Simulation summary

Experimentally, unstrained CdS (wurtzite, P63mc) has a static permittivity of 8.7 (298 K, clamped). According to DFT (PBEsol), wurtzite CdS (P63mc) (+2% biaxial strain in the (0001) plane) (remark: doubtful) has a low-frequency dielectric constant of 10.0.

At the DFT (PBE) level, trigonal ordered Si0.5Sn0.5 (P3m1) shows an atomic volume of 27.9 Å³/atom.

According to PET-MAD-S 1.6 (machine-learned potential), TaNbN2 (P-6) has a VRH shear modulus G of 178.0 GPa, a Hill-averaged Young's modulus of 440.8 GPa, an elastic constant C11 of 493.6 GPa, an elastic constant C12 of 202.1 GPa, an elastic constant C13 of 128.2 GPa and an elastic constant C33 of 623.3 GPa.

According to PET-MAD-S 1.6 (machine-learned potential), TaSiC2 (P3m1) has an atomic volume of 12.2 Å³/atom.

At the hybrid DFT (HSE06) level, monoclinic ScSb3Se3Te3 (Cm) (at a pressure of 3 GPa) shows a theoretical energy band gap of 0.55 eV.

At the SevenNet-l3i5 (machine-learned potential) level, AgScP2O7 (I-4m2) (at 2.5 GPa) shows an atomic volume of 10.6 Å³/atom.

At the DFT (PBEsol) level, cubic InPt4Pr (F-43m) shows an atomic volume of 18.1 Å³/atom.

At the PET-OMat-S (machine-learned potential) level, tetragonal ordered Hg0.5Zn0.5Te (P-4m2) (uniaxially strained by -3% along [001]) (remark: without LO-TO splitting) shows a highest optical phonon frequency at Γ of 158 1/cm.

At the DFT (PBEsol) level, orthorhombic ZnCd2S2Se (Imm2) (uniaxially strained by +2% along [100]) shows an average electron effective mass of 0.10 m0.

At the PET-OMAD-S+D3(BJ) (machine-learned potential) level, MgZn2S2Se (P3m1) shows an enthalpy of formation of -0.98 eV per atom.

According to DFT (PBEsol), B2AsSb (P-4m2) has a theoretical density of 5.764 g/cc, an average nearest-neighbour interatomic distance of 2.141 Å, an a-axis length of 3.538 Å, a unit-cell edge length c of 5.025 Å and an average distance from the B site to its 4 nearest neighbors of 2.171 Å.

According to DFT-LDA, trigonal InSc2N3 (P-3m1) has an atomic volume of 11.4 Å³/atom.

At the MACE-MPA-0 (machine-learned potential) level, tetragonal TlZnScC2 (P-4m2) shows a lowest optical-branch frequency at the BZ center (negative for an imaginary mode) of -58.97 1/cm.

According to HSE06@PBE, orthorhombic AlInYN3 (Imm2) (at a pressure of 16 GPa) has a theoretical lowest direct bandgap of 2.928 eV.

Measurements on CdTe (F-43m) find a Poisson's ratio of 0.4 and a longitudinal speed of sound of 3.08 km/s. Measurements on CdTe (zincblende, F-43m) find a transverse speed of sound of 1.7 km/s (300 K). According to DFT (PBEsol), wurtzite cadmium telluride has an elastic constant C13 of 31.41 GPa, an elastic constant C33 of 72.50 GPa, an elastic constant C44 of 11.09 GPa, an isotropic Poisson ratio (VRH) of 0.368, a polycrystalline longitudinal sound velocity of 3.240 km/s and a polycrystalline transverse sound velocity of 1.479 km/s.

At the r2SCAN+D3(BJ) level, HfZrCl8 (P2) (-0.75% biaxial strain in the (001) plane) shows a maximum distance from Hf to its first-shell neighbors of 2.632 Å and a lattice strain perpendicular to the (001) planes of 0.298 %.

At the PBE+D3(BJ) level, trigonal Al8Te4Se3S (P3m1) shows an average electron effective mass of 0.55 m0.

According to DFT (PBE), GaAl2Sb2As (P3m1) (+1% biaxial strain in the (10-10) plane) has a unit-cell edge length c of 10.59 Å, a theoretical density of 4.334 g/cc, an average nearest-neighbour interatomic distance of 2.595 Å, a d_min(Sb–first shell) of 2.659 Å, a maximum distance from Sb to its first-shell neighbors of 2.715 Å and a lattice strain perpendicular to the (10-10) planes of -0.622 %.

At the DFT (r2SCAN) level, cubic ordered LiBr0.75Cl0.25 (Pm-3m) (+3.38% shear, axes [001] and [110]) shows a m_h* (harmonic average over directions) of 0.961 m0, a strain energy per atom of 1.589 meV per atom and a shear stress of 0.741 GPa.

According to DFT (PBE), hexagonal KAs4O6I (P6/mmm) (+1.5% (0001) biaxial strain, out-of-plane dimension fixed) has a theoretical lowest direct bandgap of 2.515 eV.

According to optB88-vdW, KInClBr (Amm2) has an atomic volume of 31.7 Å³/atom.

In the lab, MoMnBa2O6 (Fm-3m) shows an ordered moment of 4.04 μB (cubic rock-salt-ordered double perovskite, powder, for Mn, neutron diffraction). At the DFT (PBE) level, double perovskite MoMnBa2O6 shows a maximum site-projected spin moment of 4.069 Bohr magnetons.

At the DFT (PBE) level, monoclinic Al2Ga2N3P (Cm) shows a D(E) averaged from about 0.2 eV below to about 0.2 eV above E_F of 0.027 states/eV per atom.

According to PBE+U, monoclinic MnSeO3F (P21/c) has a magnetic moment per atom of 0.67 μB/atom.